DFT results

1. tetragonal CoRuTa<sub>4</sub> intermetallic [P4/mmm, #123]: r2SCAN density of states at the Fermi energy 0.627 states/eV per atom, spin polarization P close to the Fermi level 47.32 %, maximum spin magnetic moment on a single atom 1.081 Bohr magnetons
2. trigonal silver indium selenide (AgInSe<sub>2</sub>) [P3m1, #156]: PBEsol density of states at the Fermi energy 0.208 states/eV per atom, modulus of rigidity (Hill average) 9.96 GPa, Young's modulus (Voigt–Reuss–Hill average) 28.05 GPa, elastic tensor component C<sub>11</sub> 67.42 GPa, elastic tensor component C<sub>12</sub> 51.32 GPa, elastic tensor component C<sub>13</sub> 36.10 GPa
3. B1 TeZn: r2SCAN density of states at the Fermi energy 0.472 states/eV per atom, average Fermi velocity 5.876 10⁵ m/s, modulus of rigidity (Hill average) 25.77 GPa, Young's modulus (Voigt–Reuss–Hill average) 67.80 GPa, elastic tensor component C<sub>11</sub> 100.4 GPa, elastic tensor component C<sub>12</sub> 41.73 GPa; vs lab value: TeZn (F-43m): shear modulus 23.4 GPa, Young's modulus 60 GPa (polycrystal, 298 K)
4. tetragonal CNNbZr [P4/mmm, #123], at 12 GPa: r2SCAN density of states at the Fermi energy 0.323 states/eV per atom, average Fermi velocity 8.487 10⁵ m/s